First-principles data

HSE06+D3(BJ) run on MoSTe [Pnma], Br substituting for S, 1 in 8 (remark: doubtful: it includes the strain energy of another functional's geometry) finished: ΔE_sub = 1.78 eV
DFT (r2SCAN) run on Rh1 Sc3(110) surface [#62], t_film = 7.8 Å finished: surface energy = 1.43 J m-2
HSE06+D3(BJ) run on Bi4 Sb1 Sc1 Te9 [#8], ultrathin sheet, 2-layer stack (remark: doubtful) finished: valence band maximum below the vacuum level = 5.67 eV
HSE06+D3(BJ) run on 2H ε-gallium(II) selenide, boron-on-selenium substitution (site 1 of 2), substituted fraction x = 1/16 (remark: doubtful) finished: net spin magnetic moment per cell = 1 μB
optB88-vdW run on magnesium orthosilicate (Mg2SiO4) [#70], (010) slab, t_film = 4.7 Å finished: computed electronic band gap = 3.59 eV [measured: bulk Mg2SiO4 (Pnma): optical gap = 8.4 eV (optical absorption and reflectivity)]
rMS-RPBEl run on Au1 Ta2 [#2] finished: DOS within ~0.4 eV of E_F = 0.778 states/eV per atom
PET-OMat-S+D3(BJ) (machine-learned potential) run on N7 Sc6 Y1 [#71], neutral vacant scandium site (site 1 of 3), 28-atom cell, μ_i = μ_i(pure element) finished: ΔE_f = 9.77 eV
DFT (r2SCAN) run on Cr4Ga [I4/m], (110) surface, 9.0 Å film finished: DOS within ~0.2 eV of E_F = 0.610 states/eV per atom
vdW-DF2 run on Cd2 S2 Se1 Sn1 [#156], neutral selenium-on-sulfur antisite (next to 6 Cd), 24-atom cell, μ_i = μ_i(pure element) (remark: doubtful: it includes the strain energy of another functional's geometry) finished: ΔE_f = 0.57 eV
DFT (PBEsol) run on Ca1 N1 Pt1 [#131], neutral vacant nitrogen site, 24-atom supercell finished: DOS within ~0.4 eV of E_F = 0.304 states/eV per atom
hybrid DFT (HSE06) run on Mg3 Zr1 [#123], neutral vacant magnesium site (next to 12 Mg), 48-atom host supercell, Zr-rich regime (remark: doubtful: it includes the strain energy of another functional's geometry) finished: ΔE_f = 1.08 eV
Hartree-Fock run on Mg5ZnO6 [P4/mmm] finished: computed widest gap in the density of states around E_F = 14.21 eV, computed highest occupied to lowest unoccupied eigenvalue gap = 14.21 eV